Hf4Nb4Mo (I4/mmm, No. 139) by r²SCAN -> volume 19.4 Å^3/atom
Sn3PtS7Te (R3m, No. 160), +2% strain applied along the [0001] axis by MACE-MPA-0 (machine-learned potential) -> volume 25.0 Å^3/atom
full-Heusler MnFe2Si, (001) biaxial strain, ε = +2% by CHGNet 0.3.0 (machine-learned potential) -> volume 10.9 Å^3/atom [observed: unstrained MnFe2Si (Fm-3m): volume = 10.92 Å³/atom (diffraction)]
Zr4Ta2SiC4 (C2/m, No. 12), under an applied pressure of 8 GPa by GGA-PBEsol -> volume 13.7 Å^3/atom
CdAl2O4 (P-42m, No. 111) by r²SCAN -> volume 13.1 Å^3/atom
BiSbSTe2 (Imm2, No. 44) by r²SCAN -> volume 30.5 Å^3/atom
NiGeO3 (R32, No. 155) by r²SCAN+rVV10 -> volume 9.4 Å^3/atom
CdSnAsP (C2, No. 5) by PET-OMat-S (machine-learned potential) -> volume 27.8 Å^3/atom
LaFCl2 (R3m, No. 160), under an applied pressure of 2 GPa by rev-vdW-DF2 -> volume 22.3 Å^3/atom
YbMn2Ga2 (I4/mmm) by GGA-PBEsol (remark: not the ground state) -> volume 16.7 Å^3/atom
ordered Hf0.25Zr0.75P (P-6m2, No. 187) by GGA-PBEsol -> volume 18.0 Å^3/atom
V2Pd3 (I4/mmm, No. 139) by MEAM (force field) -> volume 14.4 Å^3/atom
Sb2S3 (R-3c, No. 167), under an applied pressure of 0.5 GPa by r²SCAN -> volume 27.2 Å^3/atom [observed: Sb2S3 (Pnma) at ambient pressure: volume = 24.36 Å³/atom (diffraction)]
NaTaF6 (P42/mcm, No. 132) by PET-MAD-S 1.6 (machine-learned potential) -> volume 13.7 Å^3/atom
Ni2CuAl3 (P3m1, No. 156) by mBEEF -> volume 12.7 Å^3/atom
C6H3Cl3 (C2/c, No. 15), under an applied pressure of 2 GPa by r²SCAN+rVV10 -> volume 12.6 Å^3/atom
Y3Ni2Ag3 (P-62m, No. 189), (0001) biaxial strain, ε = +2% by r²SCAN -> volume 20.6 Å^3/atom
KInO2 (R-3m, No. 166) by HSE -> volume 16.9 Å^3/atom
TaTe2 (P63/mmc, No. 194) by r²SCAN+rVV10 -> volume 27.3 Å^3/atom [observed: TaTe2 (C2/m): volume = 26.32 Å³/atom (diffraction)]
ordered Ge0.875Si0.125 (Cm, No. 8) by GFN1-xTB (tight binding) -> volume 24.1 Å^3/atom
CoNi4Ru2Al4 (P3m1) by MACE-MPA-0 (machine-learned potential) -> volume 13.0 Å^3/atom
Ir3Pb4 (R-3m) by r²SCAN -> volume 22.6 Å^3/atom
Eu2Zn6Ge3 (P-62m, No. 189) by PBE+U -> volume 20.1 Å^3/atom
Y3PbB (Pm-3m, No. 221) by PET-OMat-S (machine-learned potential) -> volume 25.7 Å^3/atom